DFT results

CaGa2SiPN3 (space group Cm) | PBEsol | cell volume per atom: 13.7 Å^3/atom
CaCd2ZnTe4 (space group R3m) | r2SCAN | cell volume per atom: 35.5 Å^3/atom
MgZn2O3 (space group I-4m2), -1.5% biaxial strain in the (110) plane | PBEsol | cell volume per atom: 11.7 Å^3/atom
Ba3Ca (space group Fm-3m) | MACE-MPA-0 (machine-learned potential) | cell volume per atom: 57.3 Å^3/atom
zirconium monoboride (space group Cmcm) | r2SCAN-L | cell volume per atom: 13.5 Å^3/atom
NbSi4C5 (space group P3m1) | r2SCAN+SOC | cell volume per atom: 11.1 Å^3/atom
CrF4 (space group P21/c) | rVV10 | cell volume per atom: 12.0 Å^3/atom [experiment: CrF4 (C2/c): volume = 12.42 Å³/atom (diffraction)]
Sr3Zn2P4 (space group C2/m) | HSE06 | cell volume per atom: 23.0 Å^3/atom
TmBi2O4Br (space group P4/mmm) | PBEsol+U | cell volume per atom: 16.8 Å^3/atom [experiment: volume = 16.95 Å³/atom (diffraction)]
Ru2Cu2Zn3Cd (space group Fmmm) | HSE06 | cell volume per atom: 13.9 Å^3/atom
Ta4Rh (space group I4/m) | PBEsol | cell volume per atom: 16.8 Å^3/atom
CsScGeBr6 (space group P312) | PBEsol | cell volume per atom: 37.9 Å^3/atom